Computed values

At the r²SCAN level, SrYCuS<sub>3</sub> (P2<sub>1</sub>/m) shows a mean on site force constant (Sr) of 72 N/m, a mean on site force constant (Y) of 142 N/m, a mean on site force constant (Cu) of 57 N/m and a mean on site force constant (S) of 106 N/m.
According to r²SCAN, K<sub>2</sub>MgRuH<sub>6</sub> (P-3m1) has a highest phonon frequency of 1724 cm-1, a mean phonon frequency of 675 cm-1, a Debye temperature of the mean phonon frequency of 1294 K, a widest phonon gap of 408 cm-1, a zero point energy of 125.5 meV/atom and an isochoric specific heat at 298 K of 0.643 J/(g K).
According to r²SCAN, HoOCl (P4/nmm) has a mean longitudinal polar phonon of 41 meV.
At the r2SCAN + spin-orbit coupling level, mobile holes (h⁺) in DySBr (Pmmn) shows a highest power factor over relaxation time (300 K) of 6.8 ×10¹⁰ W/(m K² s), a highest power factor over relaxation time (600 K) of 16 ×10¹⁰ W/(m K² s) and a highest power factor over relaxation time (900 K) of 30 ×10¹⁰ W/(m K² s).
At the r²SCAN level, MgS<sub>2</sub> (Pa-3) shows a static permittivity of 8.6.
At the r2SCAN + spin-orbit coupling level, mobile holes (h⁺) in Rb<sub>2</sub>PbCl<sub>6</sub> (rubidium hexachloroplumbate(IV)) (Fm-3m) shows a Seebeck coefficient at 600 K (doping 1e+18 per cm³) of 790 μV/K, a Seebeck coefficient at 600 K (doping 1e+19 per cm³) of 592 μV/K, a Seebeck coefficient at 600 K (doping 1e+20 per cm³) of 394 μV/K and a Seebeck coefficient at 600 K (doping 1e+21 per cm³) of 197 μV/K.
At the r²SCAN level, tetragonal lanthanum carbide (I4/mmm) shows a resistivity at 300 K (a) of 20 μΩ cm and a resistivity at 300 K (c) of 12 μΩ cm.
According to HSE06 + spin-orbit coupling, mobile electrons in KGaH<sub>4</sub> (potassium tetrahydrogallate) (Pnma) has a Seebeck coefficient at 600 K (doping 1e+18 per cm³) of -724 μV/K, a Seebeck coefficient at 600 K (doping 1e+19 per cm³) of -525 μV/K, a Seebeck coefficient at 600 K (doping 1e+20 per cm³) of -328 μV/K and a Seebeck coefficient at 600 K (doping 1e+21 per cm³) of -138 μV/K.
At the r²SCAN level, BaSrO<sub>2</sub> (R-3m) shows a rms displacement at 298 K (Ba, c) of 0.092 Å, a rms displacement at 298 K (Ba, perpendicular to c) of 0.088 Å, a rms displacement at 298 K (Sr, c) of 0.082 Å, a rms displacement at 298 K (Sr, perpendicular to c) of 0.086 Å, a rms displacement at 298 K (O, c) of 0.100 Å and a rms displacement at 298 K (O, perpendicular to c) of 0.100 Å.
At the r2SCAN + spin-orbit coupling level, alpha-BaCu<sub>2</sub>S<sub>2</sub> shows a undoped Seebeck coefficient (900 K) of -250 μV/K.
At the r²SCAN level, double perovskite Cs2NaBiF6 shows a volume of 19.2 Å³/atom. Measurements on Cs2NaBiF6 (Fm-3m) find a volume of 19.40 Å³/atom (diffraction).
According to r²SCAN, Mn3RhS6 (R-3) has a rms displacement along one axis at 298 K (Mn) of 0.094 Å, a rms displacement along one axis at 298 K (Rh) of 0.084 Å and a rms displacement along one axis at 298 K (S) of 0.097 Å.
According to r2SCAN+rVV10, hexagonal La3CuSnSe7 (P63) (300 K) has a median free path (heat carriers) of 44 nm, a median speed (heat carriers) of 2.0 km/s and a median lifetime (heat carriers) of 19 ps.
According to HSE06, mobile electrons in half-Heusler NdPdBi has a Seebeck coefficient at 600 K (doping 1e+18 per cm³) of -2 μV/K, a Seebeck coefficient at 600 K (doping 1e+19 per cm³) of -348 μV/K, a Seebeck coefficient at 600 K (doping 1e+20 per cm³) of -246 μV/K and a Seebeck coefficient at 600 K (doping 1e+21 per cm³) of -79 μV/K.
At the HSE06 level, Mg<sub>5</sub>CrS<sub>6</sub> (C2/m) shows an electronic permittivity of 5.36, a refractive index of 2.32, a birefringence of 0.008, a reflectance below the gap of 0.157 and an electronic polarisability of 29.7 Å³ per formula unit.
According to r2SCAN + spin-orbit coupling, mobile electrons in Ruddlesden-Popper Ba<sub>3</sub>Zr<sub>2</sub>S<sub>7</sub> (I4/mmm) (remark: The undoped crystal's own electrons and holes change the coefficient by 10 μV/K or more up to 10¹⁸ per cm³ at 900 K, and the second set's often at heavier doping and lower temperature too. Those values hang on the gap, and on giving electrons and holes the same relaxation time. r2SCAN usually makes a gap too narrow. HSE06 gives these bands a gap of 1.24 eV) has a highest power factor over relaxation time (300 K) of 6.7 ×10¹⁰ W/(m K² s), a highest power factor over relaxation time (600 K) of 16 ×10¹⁰ W/(m K² s) and a highest power factor over relaxation time (900 K) of 24 ×10¹⁰ W/(m K² s).